First-principles data

When hcp Ag (P63/mmc) is calculated with PET-OMat-S (machine-learned potential), the lowest optical phonon at the zone centre (negative if imaginary) is 65.72 cm⁻¹. When CuAu-ordered GaAs0.5P0.5 (P-4m2, no. 115) (-4.5% biaxial strain in the (001) plane, other dimensions held) is calculated with PW91, the electron effective mass is 0.32 electron masses. We ran PW91 on NbTa2ZrN4 (Cmmm, no. 65) (at 3 GPa) and found that its volume is 11.0 Å³ per atom. When ordered Hf0.5Ti0.5 (Cm, no. 8) is calculated with DFT-PBEsol, the lattice constant a is 10.93 Å, the lattice constant b is 3.058 Å, the lattice constant c is 7.116 Å, the density is 9.772 g/cm³, the mean distance to the nearest neighbour is 2.931 Å and the β of the conventional cell is 104.0 °. We ran SevenNet-l3i5+D3(BJ) (machine-learned potential) on ferroelectric orthorhombic hafnium oxide and found that its shear modulus (Hill average) is 108.5 GPa, its Young's modulus (Hill average) is 279.1 GPa, its Poisson's ratio (Hill average) is 0.286, its longitudinal speed of sound in a polycrystal is 5.871 km/s, its transverse speed of sound in a polycrystal is 3.214 km/s and its elastic Debye temperature is 478.4 K. In the lab, HfO2 (P21/c) shows a shear modulus of 109.2 GPa (powder, sonic resonance at room temperature) and a Debye temperature of 484 K (polycrystal, from elastic constants, from sonic-resonance elastic moduli). In the lab, HfO2 (monoclinic, P21/c) shows a Young's modulus of 246 GPa (ceramic, 298 K). In the lab, HfO2 (phase not stated) shows a Poisson's ratio of 0.25 (bulk value). When Sn5O6 (P21/c, no. 14) (+2.4% uniaxial strain along [001]) is calculated with rev-vdW-DF2, the volume is 18.0 Å³ per atom. When NiCoGe2 (Pmc21, no. 26) (+0.5% uniaxial strain along [010]) is calculated with DFT (LDA), the lattice constant a is 3.329 Å, the lattice constant b is 5.823 Å, the lattice constant c is 5.187 Å, the density is 8.681 g/cm³, the mean distance to the nearest neighbour is 2.291 Å and the shortest distance from Co to its first shell of neighbours is 2.285 Å. We ran GLLB-SC on AsNbO4 (Pna21) (+2.4% uniaxial strain along [001]) and found that its electron effective mass is 2.29 electron masses. When ordered Hf0.6Zr0.4S2 (C2/m, no. 12) (-1% uniaxial strain along [010]) is calculated with PBE+D3(BJ), the lattice constant a is 31.34 Å, the lattice constant b is 3.578 Å, the lattice constant c is 5.748 Å, the density is 5.352 g/cm³, the mean distance to the nearest neighbour is 2.535 Å and the shortest distance from Zr to its first shell of neighbours is 2.549 Å. We ran PBE+D3(BJ) on TaMoS4 (C2/m) (remark: doubtful) and found that its density of states within about 0.4 eV of the Fermi level is 0.426 states/eV per atom. We ran DFT-PBEsol on ordered Mg0.5Cd0.5Te (P3m1, no. 156) and found that its lowest optical phonon at the zone centre (negative if imaginary) is 30.91 cm⁻¹. When Ta3WSe8 (Cmmm) is calculated with rSCAN, the density of states within about 0.4 eV of the Fermi level is 0.560 states/eV per atom. We ran DFT-r2SCAN on CaCu5-type lanthanum pentanickel (at 16 GPa) and found that its density of states within about 0.2 eV of the Fermi level is 0.633 states/eV per atom, its spin polarisation near the Fermi level is -51.43 % and its largest spin moment on one atom is 0.389 μB. We ran PBEsol+D3(BJ) on ordered Mg0.5Cd0.5S0.5Se0.5 (P3m1, no. 156) and found that its electron effective mass is 0.16 electron masses. We ran DFT (LDA) on Mg3NH3 (Pm-3m, no. 221) and found that its electron effective mass is 0.32 electron masses. When ordered Sn0.5Si0.5O2 (C2, no. 5) is calculated with MACE-MPA-0 (machine-learned potential), the lowest optical phonon at the zone centre (negative if imaginary) is -29.23 cm⁻¹.